First-principles data

CsNa2Mn3As3 (P4/nmm) by DFT (r2SCAN) -> volume per atom 24.7 Å³/atom
CdBiRbTe3 (Cmcm) by r2SCAN+rVV10 -> volume per atom 35.7 Å³/atom
AgLiTe (F-43m) by DFT (r2SCAN) -> volume per atom 24.0 Å³/atom
Ga6Gd (P4/nbm) by DFT (r2SCAN) -> volume per atom 19.1 Å³/atom
Cd3Pt15Gd2 (R-3m) by DFT (r2SCAN) -> volume per atom 16.6 Å³/atom
MgLi8Ge (P-4m2) by DFT-PBE -> volume per atom 18.4 Å³/atom
Mn2SiO4 (Pmn21) by DFT (r2SCAN) -> volume per atom 13.7 Å³/atom [measured: Mn2SiO4 (Pnma): volume 11.62 Å³/atom (diffraction)]
LaYNiZn3 (Cm) by DFT-PBE -> volume per atom 20.3 Å³/atom
wurtzite ZnSe (P6_3mc) by DFT-PBE -> volume per atom 23.6 Å³/atom [measured: volume 22.39 Å³/atom (diffraction)]
kesterite-type ZnCu2SiSe4 by DFT-PBE -> volume per atom 21.8 Å³/atom
MnCs2Te2 (Ibam) by DFT-PBE -> volume per atom 44.5 Å³/atom [measured: volume 43.20 Å³/atom (diffraction)]
AuRb4I3 (I4/mmm) by DFT (r2SCAN) -> volume per atom 48.9 Å³/atom
SrNa2P4O12 (P4/nbm) by DFT (r2SCAN) -> volume per atom 12.8 Å³/atom [measured: volume 12.74 Å³/atom (diffraction)]
Cs6OCl4 (R-3c) by r2SCAN+rVV10 -> volume per atom 37.4 Å³/atom [measured: volume 38.18 Å³/atom (diffraction)]
NiSr2Si3 (P6/mmm) by DFT (r2SCAN) -> volume per atom 22.2 Å³/atom
MoRbF4 (Cmc2_1) by DFT (r2SCAN) -> volume per atom 17.6 Å³/atom
CrNiF4 (Cmmm) by r2SCAN+U -> volume per atom 12.2 Å³/atom
Mg3Dy2Ge3 (P6_3/mmc) by DFT (r2SCAN) -> volume per atom 22.4 Å³/atom
PdK2As2 (Cmcm) by DFT (r2SCAN) -> volume per atom 26.8 Å³/atom
Mo2SnZrS6 (P6_322) by r2SCAN+rVV10 -> volume per atom 20.8 Å³/atom
PbI2 (Pa-3) by r2SCAN+rVV10 -> volume per atom 41.1 Å³/atom [measured: PbI2 (R-3m): volume 41.84 Å³/atom (diffraction)]
Hf2CsSe6 (Immm) by hybrid DFT (HSE06) -> volume per atom 26.5 Å³/atom
CuIrB (Fdd2) by DFT-PBE -> volume per atom 11.9 Å³/atom [measured: volume 11.74 Å³/atom (diffraction)]
FeSbF8 (C2/m) by DFT (r2SCAN) -> volume per atom 13.5 Å³/atom
ZrHfCl8 (Pma2) by DFT-PBE -> volume per atom 41.4 Å³/atom
TlRhSn2S6 (C2/m) by r2SCAN+rVV10 -> volume per atom 25.6 Å³/atom
ScMg3 (Pm-3m) by DFT-PBEsol -> volume per atom 22.5 Å³/atom
CaMgAg (Pnma) by DFT-PBE -> volume per atom 25.3 Å³/atom
TiAlFeO5 (Cmc2_1) by r2SCAN+U -> volume per atom 10.8 Å³/atom
ScFe3O6 (Pna2_1) by DFT (r2SCAN) -> volume per atom 11.0 Å³/atom
Ag2K2GeS4 (Fddd) by r2SCAN+rVV10 -> volume per atom 24.2 Å³/atom [measured: Ag2K2GeS4 (C2/c): volume 24.66 Å³/atom (diffraction)]
AuRbF4 (Pm-3m) by DFT (r2SCAN) -> volume per atom 26.8 Å³/atom [measured: AuRbF4 (I4/mcm): volume 18.86 Å³/atom (diffraction)]